With DFT (r2SCAN), we obtain for CoTaO4 in P-421m a bulk modulus B$_{0}$ of 249 GPa.

Calculations on the (101) surface of NbCuGaAl intermetallic in Pmmm, orthorhombic with DFT (r2SCAN) yield a workfunction of 4.3 eV.

Calculations on the (321) surface of Ca4MgNi3H12 in Im-3m (no spin) with DFT (r2SCAN) yield a surface formation energy of 0.7 J m⁻².

Calculations on SnGe4Te5 in R3m (temperature: 600, bands: hse06, carriers: holes, doping: 19) with strained cells' stresses (r²SCAN+rVV10) yield a longitudinal elastic constant supplied to AMSET of 72 GPa.

With DFT (r2SCAN), we obtain for SrZnO2 in P3m1 a mass per unit volume of 5.16 g/cm3, a formation energy with respect to competing phases of 182 meV atom⁻¹ and an atomization energy per atom of 4.38 eV per atom.

With DFT (r2SCAN), we obtain for tungsten ruthenium phosphide (WRuP) in Pnma, orthorhombic an E$_{f}$ of -0.4 eV per atom.

Calculations on zinc beryllium sulfide (ZnBe$_{2}$S$_{3}$) in Fdd2, orthorhombic with r²SCAN+rVV10 yield a net spin moment of 0.0 μB per atom.

With r²SCAN+rVV10, we obtain for TiO(SeO$_{3}$) in P2$_{1}$/c, monoclinic a cell volume per atom of 13 Å³/atom.

With r²SCAN+D4, we obtain for copper(II) sulfide in R$\bar{3}$m, rhombohedral a cell volume per atom of 17 Å³/atom. Measurements on CuS (P63/mmc) find a volume of 16.82 Å³/atom (55 K, diffraction).

Calculations on YGa(BO$_{3}$)$_{2}$ in R$\bar{3}$, rhombohedral (temperature: 300, grain: 20) with DFT (r2SCAN) yield a c-axis lattice thermal conductivity at 300 K from the Boltzmann transport equation with r2SCAN of 9.58 W/(m K).

With r²SCAN+D4, we obtain for copper ditelluride in P$\bar{3}$m1, trigonal a cell volume per atom of 23 Å³/atom.

Calculations on zinc-blende HgSe in F-43m with r²SCAN+D4 yield a bulk modulus B$_{0}$ of 52 GPa. Experiment gives it a bulk modulus of 51.66 GPa (ultrasonic elastic constants).